First-principles data

compound; space group; case; functional; remark; result; experiment
WMo2S3Se3; Cm; two-dimensional (2D) nanosheet, thickness 1 layer; PBE+D3(BJ); -; energy of cleavage 0.54 J/m2; -
Mg4ZnO5; I4/mmm; (110) surface, t_film = 6.3 Å; MACE-MPA-0+D3(BJ) (machine-learned potential); -; surface energy γ 1.19 J/m2; -
AuCuSnBi; P3m1; (11-20) surface, t_film = 4.4 Å; GGA-PBE; -; density of states within about 0.2 eV of the Fermi energy 0.361 states/eV per atom; -
Li5NCl2; R-3m; (11-20) surface, 5.4 Å film; GGA-PBEsol; -; electron affinity (EA) 1.55 eV; -
M'-YTaO4; P2/c; -; DFT-LDA; doubtful: it includes the strain energy of another functional's geometry; enthalpy of formation -3.63 eV/atom; formation enthalpy = -2067 kJ/mol, or -3.571 eV/atom (M' monoclinic, powder, 298 K, oxide melt solution calorimetry with literature oxide enthalpies)
Al4Se3S; P3m1; point defect Ge_{Al} (site 2 of 4), 1 of 16 replaced; rVV10; -; energy of substitution 1.77 eV; -
galena (PbS); -; -; B3PW91; -; calculated VBM–CBM gap 1.43 eV; band gap = 0.41 eV (direct)
Sr2ZrTiO6; I4/m; point defect Vac_{Zr} (q = 0), 40 atoms per supercell; GGA-PBEsol; -; "net spin magnetisation per cell 4 μB; maximum atom-resolved spin moment 0.361 μB"; -